DFT results

Q: What does DFT (PBE) give for cubic bismuth fluoride (BiF<sub>3</sub>) (Pm-3m, no. 221)?
A: The volume is 23.8 Å³/atom.
Experiment gives BiF3 (Fm-3m) a volume of 12.10 Å³/atom (295 K, diffraction).

Task: estimate the vdW-DF-cx result for Fe2CoNi (Fm-3m) (at 12 GPa).
Answer: magnetic moment 1.91 μB/atom

Task: estimate the vdW-DF-cx result for InGa3Se3S (P3m1) (+1% biaxial strain in the (0001) plane).
Answer: hole mass (harmonic mean over directions) 0.142 m_e, energy relative to the unstrained cell 1.506 meV/atom and mean in-plane stress, positive in tension 0.916 GPa

Q: What does DFT (PBEsol) give for orthorhombic Ga1 In1 N2 (Pmn2<sub>1</sub>, no. 31) (biaxially strained by +2% in the (001) plane)?
A: The calculated smallest direct gap is 0.242 eV.
Measurements on In0.5Ga0.5N (alloy, wurtzite, P63mc) find a band gap of 1.75 eV (film, 295 K, optical absorption).